[DFT (PBEsol)] hexagonal VCsCl3 (P63/mmc): volume = 25.7 Å³ per atom; vs experiment: volume 27.28 Å³/atom (diffraction)
[DFT (r2SCAN)] tetragonal AlTl8 (I4/mmm): bulk modulus = 33 GPa
[vdW-DF-C09] rhombohedral BiLaO2 (R-3m): density of states within about 0.2 eV of the Fermi level = 0.151 states/eV per atom, mean Fermi velocity = 10.49 10⁵ m/s
[DFT (PBEsol)] Sc3InN4 (Pm-3m), +1% biaxial strain in the (001) plane: energy relative to the unstrained cell = 2.715 meV/atom, mean in-plane stress, positive in tension = 3.877 GPa